{"formula": "ZnGeO3", "sg": "R32", "xc": "GGA-PBEsol", "remark": "doubtful", "lattice thermal conductivity along the c axis at 300 K [W/(m K)]": 8.580}
{"formula": "r-BN", "sg": "R3m", "case": "at 4.5 GPa", "xc": "rev-vdW-DF2", "remark": "doubtful", "lattice thermal conductivity along the c axis at 300 K [W/(m K)]": 28.95, "expt.": "BN (hexagonal (α-BN), P63/mmc) at ambient pressure: thermal conductivity 2.9 W/(m K) (along c)"}
{"formula": "1T-HfSe2", "case": "ε_biax = -1.2% in the (0001) plane", "xc": "rVV10", "remark": "doubtful", "lattice thermal conductivity along the c axis at 300 K [W/(m K)]": 1.795}
{"formula": "Cd4STe3", "sg": "R3m, rhombohedral", "xc": "r²SCAN", "remark": "doubtful", "lattice thermal conductivity along the c axis at 300 K [W/(m K)]": 3.186}
{"formula": "CuTl3As2Se2", "sg": "P-4m2, tetragonal", "xc": "r²SCAN", "remark": "doubtful", "lattice thermal conductivity along the c axis at 300 K [W/(m K)]": 2.710}
{"formula": "Cd3SSe2", "sg": "I-4m2", "xc": "GGA-PBEsol", "remark": "doubtful", "lattice thermal conductivity along the c axis at 300 K [W/(m K)]": 6.783}
{"formula": "MgZn4S4Se", "sg": "R3m, rhombohedral", "xc": "r²SCAN", "remark": "doubtful", "lattice thermal conductivity along the c axis at 300 K [W/(m K)]": 10.81}
{"formula": "Mg2Zn3Se4Te", "sg": "R3m, rhombohedral", "xc": "GGA-PBEsol", "remark": "doubtful", "lattice thermal conductivity along the c axis at 300 K [W/(m K)]": 3.142}
{"formula": "GeSi5", "sg": "I-4m2", "xc": "r²SCAN", "remark": "doubtful", "lattice thermal conductivity along the c axis at 300 K [W/(m K)]": 57.06}
{"formula": "Au2ZnGeTe4", "sg": "I-4, tetragonal", "xc": "r²SCAN", "remark": "doubtful", "lattice thermal conductivity along the c axis at 300 K [W/(m K)]": 0.338}
{"formula": "Pb3S2Te", "sg": "P-3m1, trigonal", "xc": "GGA-PBEsol", "remark": "doubtful", "lattice thermal conductivity along the c axis at 300 K [W/(m K)]": 1.002}
{"formula": "MgCdSeTe", "sg": "R3m", "xc": "r²SCAN", "remark": "doubtful", "lattice thermal conductivity along the c axis at 300 K [W/(m K)]": 6.356}
{"formula": "Zn5SSe4", "sg": "R3m, rhombohedral", "xc": "r²SCAN", "remark": "doubtful", "lattice thermal conductivity along the c axis at 300 K [W/(m K)]": 12.37}
{"formula": "magnesium zinc oxide (MgZn3O4)", "sg": "R3m, rhombohedral", "xc": "r²SCAN", "remark": "doubtful", "lattice thermal conductivity along the c axis at 300 K [W/(m K)]": 24.50}
{"formula": "CaAl2Si2-type BaCd2As2", "case": "pressurized to 2 GPa", "xc": "GGA-PBEsol", "remark": "doubtful: two programs disagree under PBEsol", "lattice thermal conductivity along the c axis at 300 K [W/(m K)]": 3.328, "expt.": "BaCd2As2 (P-3m1) at ambient pressure: thermal conductivity 2.8 W/(m K) (polycrystal, 300 K, less the electrons' part)"}
{"formula": "rubidium sodium oxide (RbNaO)", "sg": "R-3m, rhombohedral", "xc": "GGA-PBEsol", "remark": "doubtful: two programs disagree under PBEsol", "lattice thermal conductivity along the c axis at 300 K [W/(m K)]": 0.165}
{"formula": "In3Al2P4Bi", "sg": "R3m, rhombohedral", "xc": "GGA-PBEsol", "remark": "doubtful", "lattice thermal conductivity along the c axis at 300 K [W/(m K)]": 7.571}
{"formula": "tetragonal PbTiO3", "sg": "P4mm, tetragonal", "case": "uniaxial strain ∥ [100]: -2%", "xc": "r²SCAN", "remark": "doubtful", "lattice thermal conductivity along the c axis at 300 K [W/(m K)]": 4.109, "expt.": "unstrained PbTiO3 (P4mm): thermal conductivity 2 W/(m K) (single crystal)"}
{"formula": "CdGa4As4S", "sg": "R3m, rhombohedral", "xc": "GGA-PBEsol", "remark": "doubtful", "lattice thermal conductivity along the c axis at 300 K [W/(m K)]": 9.378}
{"formula": "BeGeSb2", "sg": "I-42d, tetragonal", "xc": "GGA-PBEsol", "remark": "doubtful", "lattice thermal conductivity along the c axis at 300 K [W/(m K)]": 31.99}
{"formula": "silver copper indium sulfide (AgCuIn2S4)", "sg": "I-42m, tetragonal", "xc": "r²SCAN", "remark": "doubtful", "lattice thermal conductivity along the c axis at 300 K [W/(m K)]": 2.639}
{"formula": "2H-SnS2", "case": "uniaxial strain ∥ [1-100]: -3%", "xc": "rev-vdW-DF2", "remark": "doubtful: two programs disagree under rev-vdW-DF2", "lattice thermal conductivity along the c axis at 300 K [W/(m K)]": 2.555, "expt.": "SnS2 (P-3m1): thermal conductivity 3.45 W/(m K) (nanostructure, 16 nm, in the basal plane, 295 K, microfabricated thermoelectric measurement platform)"}
{"formula": "silver gallium telluride (AgGa5Te8)", "sg": "P-42m, tetragonal", "xc": "GGA-PBEsol", "remark": "doubtful", "lattice thermal conductivity along the c axis at 300 K [W/(m K)]": 1.388, "mean lattice thermal conductivity at 300 K with a single isotope of each element [W/(m K)]": 2.478, "expt.": "AgGa5Te8 (I41/a): thermal conductivity 0.54 W/(m K) (polycrystal, 295 K, laser flash)"}
{"formula": "indium gallium aluminum arsenide (InGa3Al4As8)", "sg": "R3m, rhombohedral", "xc": "r²SCAN", "remark": "doubtful", "lattice thermal conductivity along the c axis at 300 K [W/(m K)]": 13.41}
{"formula": "magnesium cadmium zinc selenide (Mg3CdZn2Se6)", "sg": "P3m1, trigonal", "xc": "r²SCAN", "remark": "doubtful", "lattice thermal conductivity along the c axis at 300 K [W/(m K)]": 3.836}
{"formula": "AlB2N3", "sg": "P3m1", "xc": "r²SCAN", "remark": "doubtful: two programs disagree under PBEsol", "lattice thermal conductivity along the c axis at 300 K [W/(m K)]": 86.33}
{"formula": "InGa2PAs2", "sg": "I-4m2, tetragonal", "xc": "r²SCAN", "remark": "doubtful", "lattice thermal conductivity along the c axis at 300 K [W/(m K)]": 16.93}
{"formula": "aluminum telluride (AlTe)", "sg": "R-3m, rhombohedral", "case": "C2/m symmetry prior to optimization", "xc": "rev-vdW-DF2", "remark": "doubtful: two programs disagree under rev-vdW-DF2", "lattice thermal conductivity along the c axis at 300 K [W/(m K)]": 1.557}
{"formula": "In4P2AsSb", "sg": "R3m, rhombohedral", "xc": "r²SCAN", "remark": "doubtful", "lattice thermal conductivity along the c axis at 300 K [W/(m K)]": 10.26}
{"formula": "anatase TiO2", "sg": "I41/amd", "xc": "GGA-PBEsol", "remark": "doubtful: two programs disagree under PBEsol", "lattice thermal conductivity along the c axis at 300 K [W/(m K)]": 5.551, "expt.": "TiO2 (I41/amd): thermal conductivity 4.3 W/(m K) (film, 345 nm, along c, 295 K, time-domain thermoreflectance)"}
{"formula": "Ga2Al4P3Sb3", "sg": "P3m1, trigonal", "xc": "r²SCAN", "remark": "doubtful", "lattice thermal conductivity along the c axis at 300 K [W/(m K)]": 11.09}
{"formula": "epsilon-InSe", "xc": "r2SCAN+D3(BJ)", "remark": "doubtful", "lattice thermal conductivity along the c axis at 300 K [W/(m K)]": 1.212, "expt.": "InSe (R3m): thermal conductivity 0.76 W/(m K) (along c, 295 K, time-domain thermoreflectance)"}